Computed values

r2SCAN+U gives PbCdCoO4 (lead cadmium cobalt oxide) [Imma] a valence-band separation E_v1 − E_v2 within the VBM spin channel of 0.00 eV.
DFT-r2SCAN predicts that TiVCP [P6_3mc] has a mean Bader effective charge Q_B of Ti of 1.61 e, a mean Bader effective charge Q_B of V of 1.41 e, a mean Bader effective charge Q_B of C of -1.83 e and a mean Bader effective charge Q_B of P of -1.18 e.
DFT-r2SCAN predicts that Hf2Ir5Ge [Pbam] has a plasma frequency of 2.49 eV, an rms Fermi velocity ⟨v_F²⟩^(1/2) of 3.37 ×10⁵ m/s, an electrical resistivity times electron MFP of 29.1 ×10⁻¹⁶ Ω m², a smallest intraband plasma frequency of 1.81 eV, a highest plasma frequency ω_p in any direction of 2.98 eV and a ρλ along the most favorable axis of 20.1 ×10⁻¹⁶ Ω m².
r2SCAN+U predicts that SrMoO3 (strontium molybdenum trioxide) [P2_1/m] has a C11 of 277 GPa, a C12 of 102 GPa, a C13 of 147 GPa, a C22 of 293 GPa, a C23 of 130 GPa and a C33 of 266 GPa.
DFT-r2SCAN predicts that intermetallic CaNiGa [Pnma] has a maximum ρλ over the transport axes of 22.3 ×10⁻¹⁶ Ω m².
DFT-HSE06 gives ScHBrCl [P6_3mc] a calculated energy gap of 3.85 eV.
DFT-r2SCAN gives ordered YSb0.2P0.8 [R-3m] a shear modulus of elasticity of 56.2 GPa, a tensile modulus of 138 GPa, a Poisson ratio of 0.23, a ρ_calc of 4.75 g cm⁻³, a K of 84.4 GPa and a universal anisotropic index of 0.51.
r2SCAN+rVV10 predicts that intermetallic SrPt2Bi4 [P4_2/mnm] has a maximum ρλ over the transport axes of 28.7 ×10⁻¹⁶ Ω m².
DFT-r2SCAN predicts that KNaMg2P2 (potassium sodium magnesium phosphide) [P4mm] has a conduction-band density-of-states effective mass of 0.27 mₑ, a conduction band effective density of states N_c at 300 K of 3.5e+18 cm⁻³, an energy offset of the second conduction band from the first of 0.89 eV, a valence-band hole effective mass of 0.96 mₑ, a density-of-states mass m_d* for holes of 6.0 mₑ and a N_v at 300 K of 3.7e+20 cm⁻³.
DFT-r2SCAN predicts that intermetallic Ca8Ni2Zn [Cm] has an E_form of 0.01 eV per atom.
GW (G₀W₀@r2SCAN) predicts that Ca3V2O8 (tricalcium divanadate) [R-3m] has a calculated energy gap of 5.84 eV. In the lab, Ca3V2O8 (R3c) shows a band gap of 3.55 eV (powder, UV-vis diffuse reflectance).
DFT-r2SCAN gives intermetallic Ca3Mg3In2Ga [P-62m] a maximum ρλ over the transport axes of 22.4 ×10⁻¹⁶ Ω m².
DFT-r2SCAN predicts that Sr2Zn4AlSi3 (strontium zinc aluminum silicide) [P-4m2] has a real relative permittivity (n² − k²) at 633 nm of 15 and an absorptive part ε_2 of the complex permittivity for 633 nm light of 18.
r2SCAN+U gives CaBiFeO5 (calcium bismuth iron oxide) [P2_1/c] a conduction-band density-of-states effective mass of 0.71 mₑ, a conduction band effective density of states N_c at 300 K of 1.5e+19 cm⁻³, an energy distance to the next-lowest conduction band with the same spin orientation of 0.50 eV, a valence-band hole effective mass of 11 mₑ, a density-of-states mass m_d* for holes of 10 mₑ and a N_v at 300 K of 7.9e+20 cm⁻³.
r2SCAN+rVV10 predicts that YSbOSe2 [P4/nmm] has a 400–700 nm absorption cross section per volume of a sphere in water in the small-particle limit of 23 μm²/μm³ and a 700–1350 nm absorption cross section per volume of a sphere in water in the small-particle limit of 2.1 μm²/μm³.
r2SCAN+rVV10 shifted to the HSE06 gap gives KHgIBr2 [P2_1/m] a refractive index n (λ → ∞) of 1.99, an electronic contribution to the dielectric constant of 3.95, an index of refraction at 589 nm of 2.09, a double refraction at long wavelengths of 0.237, an optical birefringence at 589 nm of 0.305 and an Abbe number (ν_d) of 12.